Computed values

compound; symmetry; case; measured; theory; remark; result
KRuF2Cl2; P4/mmm; -; -; DFT-LDA; -; total magnetic moment per atom 0.2 μ_B/atom
Mg4SiGeO8; F-43m; +1.5% biaxial strain in the (001) plane; -; HSE06 hybrid DFT; -; cell volume per atom 10 Å³ per atom
Fe3Al; Fm-3m; -; formation enthalpy = -78 kJ/mol (assessed experimental data); DFT (PBEsol); -; ΔHf -0.2 eV per atom
LaBiH2I4; C2/m; -; -; rVV10; -; ΔHf -1.0 eV per atom
PrMo2Si2C; P4/mmm; (001)-plane biaxial strain: -1.5%; -; MACE-MPA-0 (machine-learned potential); -; "E_strain 10.11 meV/atom; average in-plane stress (σxx + σyy)/2 (tensile > 0) -6.902 GPa"
Se3S; C2; C2 atomic arrangement with 0% mixed pairs; -; HSE06+D3; -; cell volume per atom 31 Å³ per atom
MnP-type ruthenium monophosphide; -; external pressure of 12 GPa; -; r2SCAN meta-GGA; -; density of electronic states g(E) within roughly 0.2 eV on either side of the Fermi level 0.483 states/eV per atom
Ti3Ni4; R-3; external pressure of 3 GPa; -; r2SCAN meta-GGA; -; relative volume change -1.595 %
Ag3HfF7; Cm; -; -; mBJ; -; electron effective mass m* 0.85 m0
Zr5Ni2Rh; P-4m2; -; -; GAM; -; ΔHf -0.1 eV per atom
MgSiO3 post-perovskite; Cmcm; -3% biaxial strain in the (001) plane, other dimensions held; unstrained MgSiO3 (enstatite, Pbca): band gap = 8.8 eV (300 K, normal-incidence specular reflectance); DFT (PBEsol); -; calculated electronic band gap 5.7 eV
C14H4Te12; P21; -; -; DFT-LDA; doubtful: it includes the strain energy of another functional's geometry; ΔHf 0.9 eV per atom